Calculated properties

YbMn2Ge2 (I4/mmm), (100) surface, 7.8 Å film
functional: DFT (PBEsol)
magnetic moment: 0.9 μ_B/atom

In₃Se₂S₂ (R3m), phosphorus on the sulfur site (P_{S}) (site 1 of 2), 1 of 8 replaced
functional: DFT (r2SCAN)
ΔE_sub: 0.3 eV

zircon-type ytterbium orthovanadate
functional: DFT (PBEsol)
average volume per atom: 13 Å³/atom
expt.: volume 12.87 Å³/atom (diffraction)

LaNbO₄ (lanthanum niobate) (P2/c), neutral missing lanthanum atom (V_{La}), 24-atom host supercell
functional: DFT (PBEsol)
net μ_spin per cell: 3 Bohr magnetons
largest local magnetic moment (spin contribution): 0.476 Bohr magnetons

Zr3PdAl3Ge2 (P31m)
functional: DFT (r2SCAN)
electronic density of states near the Fermi level (within about 0.4 eV): 0.605 states/eV per atom

Cu₃BiS₄ (Pmn2₁)
functional: DFT (r2SCAN)
cell parameter a: 7.633 angstrom
lattice constant b: 6.565 angstrom
lattice parameter c: 6.435 angstrom
density: 5.435 g/cm³
average nearest-neighbor distance: 2.311 angstrom
minimum interatomic distance: 2.250 angstrom

CoPt₃Cu₅ (Fmm2)
functional: MACE-MPA-0 (machine-learned potential)
Hill shear modulus: 57.43 GPa
Young's modulus (Voigt–Reuss–Hill average): 154.5 GPa
frequency of the highest optical mode at Γ in the computed cell: 211.0 1/cm
alloy formation enthalpy from the I4/mmm parent compounds Co₄Cu₅ and Pt₄Cu₅: -26.34 meV/atom
Poisson's ratio (Hill): 0.345
aggregate compressional wave velocity VP: 4.263 km s⁻¹

Sc₃NiAl₃Si₂, thin film exposing the (101̄0) face, roughly 11 angstroms thick, using the ordered phase's crystallographic axes, outermost scandium atoms replaced by magnesium
functional: DFT (r2SCAN)
electron work function: 3.9 eV

Ag2CO3 (P21/m), Ga substituting for Ag, 1 in 12
functional: hybrid DFT (HSE06)
remark: doubtful: it includes the strain energy of another functional's geometry
ΔE_sub: -1.2 eV

Mn₄LiCo₇Si₄ (Immm), closely spaced impurity pair
functional: HSEsol
remark: doubtful: it includes the strain energy of another functional's geometry
pair interaction energy (negative = attractive): -0.152 eV

Sc₂S₃ (scandium(III) sulfide), bismuth on the sulfur site (Bi_{S}) (3-fold site) in a sheet, 1 of 21 replaced
functional: DFT (PBEsol)
net μ_spin per cell: 1 Bohr magnetons
largest local magnetic moment (spin contribution): 0.322 Bohr magnetons

LaIr2Al2 (P4/nmm), (100) surface, 6.4 Å film
functional: DFT (PBEsol)
surface energy: 1.7 J m-2

SrCaCu₄O₆ (Pmm2)
functional: DFT (PBEsol)
calculated Eg: 0.0 eV

BaPt3As (Cmcm), (110) surface, 10.9 Å film
functional: hybrid DFT (HSE06)
calculated Eg: 0.0 eV

In2STe2 (Imm2)
functional: DFT (r2SCAN)
average volume per atom: 34 Å³/atom

SnGe₃Se₈ (C2), neutral missing germanium atom (V_{Ge}) (site 1 of 2), 36-atom supercell, elemental reference states
functional: PET-OMat-S (machine-learned potential)
E_form: 2.4 eV

TiGa (I4₁/amd), (001) surface, 19.2 Å thick layer
functional: DFT (PBEsol)
electronic density of states near the Fermi level (within about 0.2 eV): 0.690 states/eV per atom

Zr₈N₃O₂ (C2/m)
functional: hybrid DFT (HSE06)
electronic density of states near the Fermi level (within about 0.4 eV): 0.362 states/eV per atom

Ta3W4Mo (P4/mmm), (110) surface, 6.8 Å film
functional: EAM (force field)
surface energy: 2.2 J m-2

Fe₂GaAl (P4/mmm), neutral missing aluminum atom (V_{Al}), 32-atom host supercell
functional: DFT (PBEsol)
remark: doubtful
net μ_spin per cell: 12.66 Bohr magnetons

PdPtSi2S6 (Cm)
functional: hybrid DFT (HSE06)
remark: doubtful: it includes the strain energy of another functional's geometry
alloy formation enthalpy from the C2/m parent compounds PdSiS₃ and PtSiS₃: -0.884 meV/atom

Hf₂SSe₃, tellurium on the selenium site (Te_{Se}) (site 1 of 3) in a sheet, 1 of 18 replaced
functional: DFT (r2SCAN)
calculated maximum bandgap in the neighbourhood of the Fermi energy: 0.945 eV
calculated gap between the highest occupied and lowest unoccupied levels: 0.945 eV

Mn₄FeRu₃Ni₄Ga₄ (P4̄3m)
functional: DFT (LDA)
calculated Eg: 0.0 eV

VNb2TaC4 (P4/mmm)
functional: vdW-DF-cx
remark: doubtful: the cells may differ in a second way, such as a distortion that only some of them made, so their differences needn't come from the stated change
electronic density of states near the Fermi level (within about 0.4 eV): 0.462 states/eV per atom